orthorhombic Ir2TiWO8 (space group Cmm2); WC; calculated energy gap 0.59 eV
ScTa2Ga4 (space group I4/mmm), +0.75% biaxial strain in the (001) plane; HSE06 hybrid DFT; calculated energy gap 0.00 eV
CoFe (space group Pnma); r²SCAN+rVV10; calculated energy gap 0.00 eV [measured: CoFe (phase not stated): band gap 0 eV (metallic, no gap)]
tetragonal NiNb2 (space group P4/nmm), fixed Nb2Pd cell; HSE06 hybrid DFT; calculated energy gap 0.00 eV
tetragonal Sn2CdBa2O7 (space group I4/mmm), pressure: 10 GPa; HSE06 hybrid DFT; calculated energy gap 3.44 eV
rhombohedral Cr2SrKRbO8 (space group R3m), +1.5% (0001) biaxial strain; r²SCAN+rVV10; calculated energy gap 3.17 eV
orthorhombic CdBa2S3 (space group Pnma); DFT (PBEsol); calculated energy gap 2.12 eV
MgSiN2 (space group Cm), on the lattice of MgGeN2; DFT (PBEsol); calculated energy gap 2.03 eV [measured: unstrained MgSiN2 (wurtzite-type superstructure, orthorhombic, Pna21): band gap 5.6 eV (powder, X-ray absorption and emission spectroscopy)]
orthorhombic C6H3I3 (space group P212121), pressure: 1.5 GPa; mTASK; calculated energy gap 3.98 eV
orthorhombic Ga4BaO7 (space group Pmn21), +0.5% (001) biaxial strain; r2SCAN meta-GGA; calculated energy gap 3.40 eV
trigonal HfSc2Ba3O9 (space group P-3m1), +0.5% (0001) biaxial strain; r2SCAN meta-GGA; calculated energy gap 0.00 eV
orthorhombic Pt2La2SiGe3 (space group Amm2), -1.5% strain applied along the [001] axis; DFT (PBEsol); calculated energy gap 0.00 eV
monoclinic Ge4SSe3 (space group Pm), under uniaxial strain of +2% in the [010] direction, other dimensions fixed; PBE0; calculated energy gap 2.43 eV [measured: GeS0.25Se0.75 (alloy, Pnma): band gap 1.27 eV (nanostructure, diffuse reflectance)]
orthorhombic ScCuBe2Te4 (space group Fmm2); HSE06 hybrid DFT; calculated energy gap 2.02 eV
monoclinic FeCaSrN2 (space group C2/m), -1.5% strain applied along the [100] axis; HSE06 hybrid DFT; calculated energy gap 2.06 eV
TaSiC2 (space group P-4m2); HSE06 hybrid DFT; calculated energy gap 0.00 eV